At the r²SCAN+rVV10 level, BSe (Fm-3m) shows a mean atomic volume of 13 A^3/atom.

At the r2SCAN meta-GGA level, GeSi7 (I-42m) (+2% biaxial strain in the (001) plane) shows a mean atomic volume of 21 A^3/atom.

According to DFT-LDA, diyttrium carbide electride (R-3m, no. 166) (-1.6% biaxial strain parallel to (0001)) has a mean atomic volume of 21 A^3/atom. Experimentally, unstrained Y2C (R-3m) has a volume of 22.71 Å³/atom (diffraction).

According to WC, Al2As2Ga2PSb (P1, no. 1) has a mean atomic volume of 24 A^3/atom.

According to r²SCAN+SOC, HfN2Zr (R-3m, no. 166) has a mean atomic volume of 12 A^3/atom.

At the PBEsol+D3 level, NaAgIn2Se3Te (P1) shows a mean atomic volume of 28 A^3/atom.

According to PET-OMat-S+D3(BJ) (machine-learned potential), HgMg3Se3Te (P3m1, no. 156) (-2.4% biaxial strain parallel to (11-20)) has a mean atomic volume of 28 A^3/atom.

According to MS-PBEl, BaFe2PAs (I4mm) (-1.5% uniaxial strain along [100]) has a mean atomic volume of 18 A^3/atom.

At the MS-PBEl level, AuPdScSn (F-43m, no. 216) shows a mean atomic volume of 18 A^3/atom.

At the MACE-MPA-0 (machine-learned potential) level, CGeSi10 (P3m1, no. 156) shows a mean atomic volume of 19 A^3/atom.

According to r²SCAN+rVV10, CaGe2As2 (C2/m) has a mean atomic volume of 22 A^3/atom.

According to SevenNet-l3i5 (machine-learned potential), CdMgZn2Zr2 (Imma, no. 74) (remark: doubtful: it relaxed to a cell whose proportions differ from the given one's by over 8%) has a mean atomic volume of 20 A^3/atom.

At the r2SCAN meta-GGA level, CdCu2GeSSe3 (P1, no. 1) shows a mean atomic volume of 22 A^3/atom.

At the r²SCAN+D3(BJ) level, GeSe (P-1) shows a mean atomic volume of 28 A^3/atom. Experiment gives GeSe (Pnma) a volume of 22.57 Å³/atom (diffraction).

According to SG4, V4TiC4 (I4/m) has a mean atomic volume of 10 A^3/atom.

At the PET-MAD-S 1.6 (machine-learned potential) level, Au6CaPd (I4/mmm, no. 139) shows a mean atomic volume of 18 A^3/atom.

At the HSE06 hybrid DFT level, AsCo4Ni4P3 (I4mm, no. 107) (under 5 GPa) shows a mean atomic volume of 11 A^3/atom.

According to SG4, AlGa2InP3Sb (Cm, no. 8) has a mean atomic volume of 23 A^3/atom.

At the MACE-MPA-0 (machine-learned potential) level, Br4K2NaRb (P2/m, no. 10) (-1.5% biaxial strain parallel to (001)) shows a mean atomic volume of 36 A^3/atom.

According to r²SCAN+rVV10, CaNi2Zr2 (I4/mmm, no. 139) has a mean atomic volume of 20 A^3/atom.

At the rVV10 level, Ga2SeTe2 (R-3m, no. 166) shows a mean atomic volume of 26 A^3/atom.

According to r²SCAN+SOC, CInTi2 MAX phase has a mean atomic volume of 15 A^3/atom.

At the Stillinger-Weber (force field) level, Hg3S3TeZn (Pmn2_1, no. 31) shows a mean atomic volume of 26 A^3/atom.

According to MACE-MPA-0 (machine-learned potential), CrB-type zirconium monosilicide (+1% biaxial strain parallel to (010)) has a mean atomic volume of 18 A^3/atom. In the lab, unstrained ZrSi (Cmcm) shows a volume of 17.49 Å³/atom (diffraction).